Calculated properties

HSE06 predicts that a neutral vacancy on the Na sublattice (VNa) in trigonal K2NaCl3 [P-3m1, trigonal] (biaxially strained by -1.2% in the (0001) plane ({111} in cubic notation), cell of 24 atoms) has a theoretical widest gap near the Fermi level of 6.114 eV, a theoretical gap between filled and empty levels of 0.000 eV, a net spin moment of the cell of 1 μB and a largest spin moment on one atom of 0.125 μB.
In the lab, SiC (6H, P63mc) shows a band gap of 3.03 eV (300 K). r2SCAN predicts that monoclinic SiC [Cm, monoclinic] has a theoretical widest gap near the Fermi level of 0.871 eV and a theoretical gap between filled and empty levels of 0.871 eV.
PBE gives orthorhombic LaTaO4 a theoretical widest gap near the Fermi level of 3.437 eV and a theoretical gap between filled and empty levels of 3.437 eV.
HSE06 predicts that Sb on the Mg site (SbMg) in monoclinic MgCd2Se3 [P2_1, monoclinic] (1 in every 4 substituted) (remark: doubtful) has a theoretical widest gap near the Fermi level of 0.811 eV.
PBE0 gives Al substituting for Ga (site 2 of 4) in InGa4Sb5 [Cm] (1 in 12) a theoretical widest gap near the Fermi level of 1.398 eV and a theoretical gap between filled and empty levels of 1.398 eV.
In experiments on undoped MgSiN2 (Pna21), the band gap is 5.6 eV (X-ray emission and absorption). PBE0@PBE predicts that a neutral Mg vacancy in chalcopyrite MgSiN2 [I-42d] (32-atom cell) has a theoretical widest gap near the Fermi level of 2.441 eV, a theoretical gap between filled and empty levels of 1.786 eV, a net spin moment of the cell of 2 μB and a largest spin moment on one atom of 0.164 μB.
GFN1-xTB (tight binding) gives P on the Si site (PSi) (site 1 of 5) in monoclinic SnSi5C6 [Pm, monoclinic] (1 in every 10 substituted) a theoretical widest gap near the Fermi level of 1.611 eV and a theoretical gap between filled and empty levels of 0.000 eV.
Experiment gives undoped SrS (Fm-3m) a band gap of 4.1 eV. PBE gives Ba on the Sr site (BaSr) in B1 SrS (1 in every 16 substituted) a theoretical widest gap near the Fermi level of 2.511 eV and a theoretical gap between filled and empty levels of 2.511 eV.
PBEsol predicts that Sn substituting for Ga in GaAl2P3 [P3m1] (1 in 4) has a theoretical widest gap near the Fermi level of 1.444 eV and a theoretical gap between filled and empty levels of 0.000 eV.
revTPSS predicts that Al on the Pt site (AlPt) in a sheet of PtS2 (doped with 25% aluminum) (remark: doubtful: the moment doesn't fit the electron count, so bands are partly filled on this k-mesh) has a theoretical widest gap near the Fermi level of 1.463 eV and a theoretical gap between filled and empty levels of 0.000 eV.
rSCAN gives a neutral Sc-on-Y antisite in Y2ScInN4 [R-3m] (32-atom cell) a theoretical widest gap near the Fermi level of 1.230 eV and a theoretical gap between filled and empty levels of 1.230 eV.
PBE predicts that trigonal ordered Cd0.5Zn0.5S [P3m1, trigonal] has a theoretical widest gap near the Fermi level of 1.311 eV and a theoretical gap between filled and empty levels of 1.311 eV.
PBEsol predicts that Cd on the Cu site (CdCu) in tetragonal CuGaI4 [I-4, tetragonal] (1 in every 5 substituted) has a theoretical widest gap near the Fermi level of 1.385 eV and a theoretical gap between filled and empty levels of 0.000 eV.
PBE predicts that Se on the S site (SeS) (site 1 of 4) in orthorhombic ordered W0.25Mo0.75S2 [Pmm2, orthorhombic] (1 in every 16 substituted) has a theoretical widest gap near the Fermi level of 0.749 eV and a theoretical gap between filled and empty levels of 0.749 eV.
When BaTiO3 (perovskite, P4mm) is measured, the band gap is 3.3 eV (approximate). PBE gives orthorhombic perovskite BaTiO3 a theoretical widest gap near the Fermi level of 2.039 eV and a theoretical gap between filled and empty levels of 2.039 eV.
Experimentally, unstrained ZnSe0.5Te0.5 (alloy, F-43m) has a band gap of 2.3 eV. WC predicts that trigonal ordered ZnSe0.5Te0.5 [P3m1, trigonal] (at a (0001) biaxial strain of +3%) has a theoretical widest gap near the Fermi level of 0.643 eV and a theoretical gap between filled and empty levels of 0.643 eV.